First-principles data

According to DFT (LDA), CaGa2 (P63/mmc) (remark: doubtful: it includes the strain energy of another functional's geometry) has a formation energy of -0.6 eV atom⁻¹. Measurements on it find a formation enthalpy of -116 kJ/mol, or -0.402 eV per atom (give or take 0.05, at 298 K, by liquid-gallium solution calorimetry).